trigonal magnesium telluride (space group P3m1, trigonal) | hybrid DFT (HSE06) | calculated E<sub>g</sub> 3.12 eV [experiment: MgTe (phase not stated): band gap 3.49 eV]
triclinic CsBa<sub>31</sub>Ti<sub>7</sub>PN<sub>32</sub> (space group P1, triclinic) | r²SCANh | calculated E<sub>g</sub> 1.88 eV
hexagonal NaAg<sub>3</sub>Ge<sub>2</sub>O<sub>6</sub> (space group P6<sub>3</sub>22, hexagonal) | hybrid DFT (HSE06) | calculated E<sub>g</sub> 1.81 eV
orthorhombic SrSi<sub>6</sub>N<sub>8</sub> (space group Imm2, orthorhombic) | hybrid DFT (HSE06) | calculated E<sub>g</sub> 4.46 eV [experiment: band gap 3.6 eV (powder, diffuse reflectance edge)]
monoclinic vanadyl arsenate (space group P2<sub>1</sub>/c, monoclinic) | hybrid DFT (HSE06) | calculated E<sub>g</sub> 4.05 eV
rhombohedral YBi<sub>3</sub>O<sub>6</sub> (space group R3m, rhombohedral) | HSE06+D3 | calculated E<sub>g</sub> 2.26 eV
tetragonal ordered In<sub>0.25</sub>Al<sub>0.75</sub>P (space group I-42m, tetragonal) | evGW0 | calculated E<sub>g</sub> 2.73 eV
monoclinic GaTi<sub>15</sub>O<sub>32</sub> (space group Pm, monoclinic) | r²SCAN+U | calculated E<sub>g</sub> 0.43 eV
hexagonal barium hexagallate (space group P6<sub>3</sub>mc, hexagonal) | hybrid DFT (HSE06) | calculated E<sub>g</sub> 4.12 eV
monoclinic Rb<sub>3</sub>HoO<sub>3</sub> (space group C2/m, monoclinic) | DFT (r2SCAN) (remark: 4f levels left out) | calculated E<sub>g</sub> 2.53 eV
hexagonal BPH (space group P6<sub>3</sub>mc, hexagonal) | hybrid DFT (HSE06) | calculated E<sub>g</sub> 3.04 eV
monoclinic TlNbO<sub>4</sub> (space group P2/c, monoclinic) | hybrid DFT (HSE06) | calculated E<sub>g</sub> 3.56 eV
Cs2RbLi2Te2 (space group No. 129) | hybrid DFT (HSE06) | calculated E<sub>g</sub> 0.00 eV
triclinic zirconium tungstate (space group P-1, triclinic) | r²SCAN+rVV10 | calculated E<sub>g</sub> 1.64 eV [experiment: ZrW2O8 (P213): band gap 4.0 eV]
orthorhombic molybdenum sulfoselenide (space group Pnnm, orthorhombic) | hybrid DFT (HSE06) | calculated E<sub>g</sub> 1.58 eV [experiment: MoSeS (P3m1): band gap 1.96 eV (film, 1 layer, 13 K, scanning tunnelling spectroscopy)]
scheelite-type lutetium vanadate (space group I4<sub>1</sub>/a, tetragonal) | hybrid DFT (HSE06) | calculated E<sub>g</sub> 4.18 eV [experiment: LuVO4 (I41/amd): band gap 3.76 eV (optical absorption)]